First-principles data

crystal; symmetry; system; method; calculated bandgap [eV]; experimental value
PtNiAl2; P21; (100) surface, 14.2 Å film; GGA-PBE; 0.0; -
antimony sulphoiodide (SbSI); Pnma; -; HSE; 2.2; band gap 1.89 eV (paraelectric orthorhombic Pnma, single crystal, 300 K, optical absorption spectroscopy)
Ga5P3As2; R3m; (11-20) surface, 4.0 Å film; HSE03; 2.3; bulk GaAs0.4P0.6 (alloy, F-43m): band gap 2.1 eV (300 K)
RbKBa₅Sr; Amm2; -; r²SCAN; 0.0; -